Calculated properties

When MoSnO4F2 (P-1, #2) is calculated with HSEsol, the computed band gap is 4.51 eV.

We ran HSE06 on perovskite GaYO3 (Pnma, #62) and found that its computed smallest direct gap is 5.82 eV and its computed band gap with SOC is 5.81 eV.

When ordered ZnIn0.875Al0.125S2Cl (P2, #3) is calculated with HSE06, the computed smallest direct gap is 2.90 eV, the computed band gap with SOC is 2.88 eV, the calculated density is 3.58 g/cm^3 and the E_hull (compound itself excluded from the hull) is 29 meV per atom.

When MoB6O12 (R-3, #148) is calculated with r²SCAN+rVV10, the cell volume per atom is 12.4 Å^3/atom.

When Ag2CdSiS4 (I-4) is calculated with r²SCAN+rVV10, the calculated density is 4.58 g/cm^3, the E_hull (compound itself excluded from the hull) is 6 meV per atom and the cohesive energy per atom is 3.64 eV per atom.

When BiAlRu2ReTi3Na (I-4m2, #119) is calculated with r2SCAN, the incompressibility is 81 GPa.

We ran an optimally tuned hybrid (PBE-based) on Zn3GeAs2S2 (P-4m2) and found that its short-range HFX fraction α_SR (tuned) is 26.2 % and its spatial spread of the Wannier orbital on which the hybrid functional is tuned is 2.91 Å².

We ran GW (G0W0@r²SCAN) on orthorhombic beryllium silicon nitride and found that its computed band gap is 7.41 eV.

When copper(II) tantalate (CuTa2O6) (Immm, #71) is calculated with r2SCAN, the net spin moment is 0.00 μB/atom.

We ran r2SCAN on a (011)-oriented surface of IrGe (Pnma, #62) (remark: on (011), nearest to Ge and Ir) and found that its r2SCAN activation energy for H2O dissociation from the gas phase is 0.10 eV, its E_a(H2O* dissociation, r2SCAN) is 0.50 eV, its H2O dissociation TS energy (r2SCAN) is 0.1 eV and its final-state energy for H2O dissociation onto adjacent sites (r2SCAN) is -0.90 eV.

When Ir2ZnTe (P4/nmm) is calculated with r2SCAN, the calculated density is 12.19 g/cm^3, the E_hull (compound itself excluded from the hull) is 164 meV per atom, the cohesive energy per atom is 4.62 eV per atom and the density of states at the Fermi level is 0.36 per eV per atom.

When fluorapatite (calcium fluoride phosphate) (pH: 7) is calculated with a Pourbaix diagram (r²SCAN, with tabulated energies of ions and oxides), the energy above the Pourbaix hull at pH = 7 and E = 1.23 V is 0.05 eV per atom, the fraction of atoms, not counting oxygen and hydrogen, that pass into solution or the gas phase at pH 7 and a potential of 1.23 V is 100 % and the volume ratio of oxygen-containing solid products to the parent phase at pH 7 and 1.23 V is 0.0.

We ran r2SCAN on a (11-21)-oriented surface of Sn3Pt2RhSr3 (P-62m, #189) and found that its γ_surf is 0.78 J m-2.

When ZrBa2Si2 (Ibam, #72) is calculated with r²SCAN+rVV10, the heat of formation is -0.47 eV per atom.

We ran r2SCAN on copper dissolved at low concentration in Os12Re12Hf5 (I-43m, #217) and found that its copper heat of solution is 0.60 eV, its heat of solution of copper at its solubility limit is 0.60 eV, its change in supercell volume due to one Cu atom is -5.1 Å^3 and its heat of solution at saturation minus that from the element is 0.00 eV.

We ran r2SCAN on Bi2Tc10Ti12Ba (P4/mmm, #123) and found that its surface energy of the most stable facet and termination is 0.58 J m-2 and its work function of the most stable termination of the lowest-energy surface is 4.11 eV.

We ran r²SCAN+rVV10 on ScPb5KO12 (Pnma, #62) and found that its calculated density is 7.63 g/cm^3, its E_hull (compound itself excluded from the hull) is 66 meV per atom and its cohesive energy per atom is 4.31 eV per atom.

When Al3BeZn5LiAs2S8 (P1, #1) is calculated with r2SCAN, the net spin moment is 0.00 μB/atom.

We ran HSE06 on Bi3TaO7 (C2221) and found that its cell volume per atom is 14.8 Å^3/atom.

When Ba3SnSe3S (R3m) is calculated with r²SCAN+rVV10, the donor level depth E_C − E_D (hydrogenic model) is 24.7 meV, the effective Bohr radius of a hydrogenic donor is 21.4 Å and the total (electronic + ionic) dielectric constant ε_0 for screening of a point charge is 13.6.

When LiLu2CuSe4 (Pm) is calculated with r²SCAN+rVV10, the calculated density is 6.76 g/cm^3, the E_hull (compound itself excluded from the hull) is 35 meV per atom and the cohesive energy per atom is 4.81 eV per atom.

When In2CsTe4 (C2/m, #12) is calculated with a learned potential, on slabs that it relaxed and DFT didn't, the Wulff-averaged surface energy from slabs optimized by a machine learning interatomic potential without DFT relaxation is 0.22 J m-2, the surface area share of the dominant form in the equilibrium morphology (slabs relaxed by ML potential, not DFT) is 36 %, the flatness of the Wulff construction from slabs optimized with a machine-learned interatomic potential and not with DFT is 1.85, the elongation of the Wulff construction from slabs optimized with a machine learning interatomic potential but not with DFT is 1.07 and the Wulff particle sphericity Ψ (surface slabs relaxed by a machine-learning force field, not DFT) is 0.86.

We ran HSE06 on W3HgBi4O16 (Cc, #9) and found that its computed band gap is 3.43 eV.

When ZrMg3Ca6Li2S12 (C2/m, #12) is calculated with r²SCAN+rVV10, the net spin moment is 0.00 μB/atom.